DFT results

PET-OMAD-S (machine-learned potential) gives titanium vanadium germanide (TiVGe4) (No. 22) (remark: without LO-TO splitting) a top zone-centre optical mode of 331 cm-1. GGA-PBEsol predicts that Mn2CoAl (F-43m) (remark: doubtful; without LO-TO splitting) has a top zone-centre optical mode of 381 cm-1. PET-OMAD-S (machine-learned potential) predicts that intermetallic Nb4Cu (No. 69) (remark: without LO-TO splitting) has a top zone-centre optical mode of 221 cm-1. PET-OMAD-S (machine-learned potential) predicts that Al3Ga2PAs4 (No. 44) (remark: without LO-TO splitting) has a top zone-centre optical mode of 413 cm-1. GGA-PBEsol predicts that intermetallic TiCu2Pt (No. 99) (remark: without LO-TO splitting) has a top zone-centre optical mode of 251 cm-1. MACE-MPA-0 (machine-learned potential) gives barium arsenide (BaAs2) (No. 11) (lattice parameters set to CaAs2 values) (remark: without LO-TO splitting) a top zone-centre optical mode of 235 cm-1. HSEsol predicts that BaCu2 (P6/mmm) (on the lattice of BaAu2) (remark: without LO-TO splitting) has a top zone-centre optical mode of 106 cm-1. PBE0 gives magnesium cadmium mercury telluride (MgCd2HgTe4) (No. 6) (external pressure of 4 GPa) (remark: without LO-TO splitting) a top zone-centre optical mode of 282 cm-1. r2SCAN+rVV10 predicts that PbSnS2 (P63mc) (on the lattice of CdSnS2) (remark: without LO-TO splitting) has a top zone-centre optical mode of 316 cm-1. LDA predicts that Sr2SI2 (No. 164) (remark: without LO-TO splitting) has a top zone-centre optical mode of 222 cm-1. GGA-PBEsol gives α-RbN3 (I4/mcm) (remark: without LO-TO splitting) a top zone-centre optical mode of 2092 cm-1. In the lab, it shows a highest zone-centre phonon of 2008 cm⁻¹ (infrared). GGA-PBEsol predicts that ruthenium zinc phosphide (Ru2ZnP) (No. 123) (remark: without LO-TO splitting) has a top zone-centre optical mode of 341 cm-1. GGA-PBEsol gives cesium scandium aluminum telluride (Cs2ScAlTe4) (No. 5) (remark: without LO-TO splitting) a top zone-centre optical mode of 335 cm-1. GGA-PBEsol gives chalcopyrite BeSiN2 (remark: without LO-TO splitting) a top zone-centre optical mode of 884 cm-1. SG4 predicts that beta-RbCuC2 (remark: without LO-TO splitting) has a top zone-centre optical mode of 1961 cm-1. When RbCuC2 (P42/mmc) is measured, the highest zone-centre phonon is 1949 cm⁻¹ (powder, FT-Raman). r2SCAN+rVV10 gives MoN2F4 (No. 2) (+0.8% axial strain in the [100] direction) (remark: without LO-TO splitting) a top zone-centre optical mode of 2418 cm-1.